Calculations on MgZn3O4 in Cm with PBE+D3(BJ) yield a computed smallest valence-to-conduction band gap at the same k-point of 1.272 eV. As measured, Mg0.25Zn0.75O (alloy, wurtzite, P63mc) has a band gap of 3.8 eV (film, 300 K, optical absorption). Calculations on GeI4 in P-43m, #215 (on the lattice of SnI4) with rev-vdW-DF2 yield a computed smallest valence-to-conduction band gap at the same k-point of 0.699 eV. Calculations on GaInO4Zn in R3m, #160 (+2.4% biaxial strain in the (0001) plane, other dimensions held) with PBE yield a computed smallest valence-to-conduction band gap at the same k-point of 0.942 eV. Experiment gives unstrained GaInO4Zn (R-3m) a band gap of 3.27 eV (powder, optical gap). Calculations on wurtzite InP with GW (G0W0@PBE) yield a computed smallest valence-to-conduction band gap at the same k-point of 0.976 eV. When InP (P63mc) is measured, the band gap is 1.42 eV (nanostructure, 300 K, photoluminescence).